S2 Te1 Zn3 [I4̄m2] / DFT-PBE / softest optical mode frequency at q = 0 (negative if unstable) 60.24 1/cm
Ge1 Si1 Sn2 [Pmm2], -1% uniaxial deformation along [001] / DFT-PBE (remark: doubtful) / near-Fermi-level density of states (DOS, window half-width ≈ 0.2 eV) 0.075 states/eV per atom
Al3 As2 P1 [P3m1] / DFT-PBEsol / elastic tensor component C13 40.67 GPa / elastic tensor component C33 149.1 GPa / elastic tensor component C44 36.55 GPa / VRH Poisson's ratio 0.271 / calculated Vickers hardness (empirical relation) 6.274 GPa / speed of sound (longitudinal, polycrystalline) 6.339 km/s
Al2 Ir1 Pt1 [P4/mmm] / DFT-PBE / near-Fermi-level density of states (DOS, window half-width ≈ 0.2 eV) 0.246 states/eV per atom / mean Fermi speed 8.178 10⁵ m/s
Ge1 O6 Sn1 Zn2 [R3], +2% (0001) biaxial strain / DFT-PBE / V/N 11.3 Å³/atom
WMo2 [P-3m1], -0.5% biaxial strain in the (0001) plane / DFT-r2SCAN / softest optical mode frequency at q = 0 (negative if unstable) 185.2 1/cm
K2NiF4-type Sr₂MnO₄, -2% uniaxial deformation along [110] / PET-OMat-S (machine-learned potential) / E_strain 3.194 meV/atom / uniaxial stress (tension positive) -3.912 GPa
Ca1 F8 Fe2 [I422] / DFT-r2SCAN / maximum atom-resolved spin moment 4.270 μ_B
As1 Cu3 P1 [P6̄m2] / PET-OMAD-S (machine-learned potential) / formation enthalpy 0.20 eV per atom
anatase TiO2 [I41/amd], +4.5% shear strain between [100] and [001] / PET-OMat-S (machine-learned potential) / E_strain 3.265 meV/atom / shearing stress (τ) 2.019 GPa
Ba1 O9 Pb2 Sn3 [P4/mmm] / DFT-PBE / cell parameter a 4.148 Å / c 12.43 Å / crystal density 8.163 g cm⁻³ / avg. NN distance r_NN 2.240 Å / shortest Sn–X distance (X in the first shell) 2.056 Å / longest center-to-vertex distance in the Sn coordination polyhedron 2.103 Å
PdNiGeSi [P4mm], -0.8% biaxial strain in the (100) plane / DFT-PBEsol / near-Fermi-level density of states (DOS, window half-width ≈ 0.2 eV) 0.294 states/eV per atom / E_strain 0.535 meV/atom / average in-plane stress (σ_xx + σ_yy)/2 (tensile > 0) -0.863 GPa
Al2 La1 Ni1 [Cmmm] / LAK / near-Fermi-level density of states (DOS, window half-width ≈ 0.2 eV) 0.660 states/eV per atom
Co3PdPt2 [P3m1] / MACE-MPA-0 (machine-learned potential) / K_0 212 GPa
Hg1 S2 Zn1 [P2], -2.4% uniaxial deformation along [001] / PET-OMAD-S (machine-learned potential) / E_strain 2.237 meV/atom / uniaxial stress (tension positive) -1.517 GPa
ZrGe (zirconium monogermanide) [Fm3̄m] / DFT-PBEsol / K_0 120 GPa
C2 Ge1 Sn3 [P6₃mc], -2.25% (0001) biaxial strain / DFT-PBEsol / V/N 19.2 Å³/atom
Hg2 Pb2 S5 Sn1 [R3m] / DFT-PBEsol / V/N 23.0 Å³/atom
WTaS3Se [P3m1] / DFT (LDA) / near-Fermi-level density of states (DOS, window half-width ≈ 0.2 eV) 0.436 states/eV per atom
Cu1 O6 Zn5 [P3m1] / DFT-PBEsol / V/N 11.7 Å³/atom
W [Im-3m] / DFT-r2SCAN / K_0 331 GPa [expt.: bulk modulus = 310 GPa (bcc, 298 K)]
Br1 In2 N1 [R3m] / PET-OMAD-S+D3(BJ) (machine-learned potential) / softest optical mode frequency at q = 0 (negative if unstable) -28.75 1/cm
Cd2Zn2S3Se [Cm] / SevenNet-l3i5 (machine-learned potential) / G_VRH 17.73 GPa / modulus of elasticity (Hill average) 48.18 GPa / VRH Poisson's ratio 0.359 / speed of sound (longitudinal, polycrystalline) 4.191 km/s / transverse sound velocity v_t of the polycrystalline aggregate 1.968 km/s / elastic-constant Debye temperature T_D 228.4 K
Pb1 S5 Zn4 [I4̄m2] / B3LYP / theoretical electronic band gap 2.31 eV
Cl2 Cs3 I1 [P6̄m2] / MACE-MPA-0 (machine-learned potential) / G_VRH 4.96 GPa / modulus of elasticity (Hill average) 13.12 GPa / elastic tensor component C11 17.82 GPa / elastic tensor component C12 9.06 GPa / elastic tensor component C13 8.03 GPa / elastic tensor component C33 26.75 GPa
As1 Br1 Ga2 [R3m], -1% (0001) biaxial strain / PBE0@PBE (remark: doubtful: the step to a band edge, which was taken from another method's bands, may not hold here) / theoretical smallest direct gap 2.385 eV
Ga1 In1 Se2 Te1 [R3m] / vdW-DF-C09 (remark: doubtful: it includes the strain energy of another functional's geometry) / formation enthalpy -0.40 eV per atom
Hg1 S1 Te1 Zn1 [R3m] / Stillinger-Weber (force field) / V/N 26.6 Å³/atom
CoAl2Cu [P-6m2] / PET-OMat-S (machine-learned potential) / K_0 125 GPa
KRbY2Cd2As4 [Cm], +3% biaxial strain in the (001) plane, other dimensions held / DFT-PBE / m_h* (harmonic average over directions) 0.363 mₑ
SbBr₃ (antimony tribromide) [C2/m] / PET-MAD-S 1.6+D3(BJ) (machine-learned potential) / V/N 33.4 Å³/atom [expt.: SbBr3 (P212121): volume = 34.39 Å³/atom (diffraction)]
Br3 I3 Ru2 [Amm2], +0.8% (100) biaxial strain / PBE+D3(BJ) / theoretical electronic band gap 0.00 eV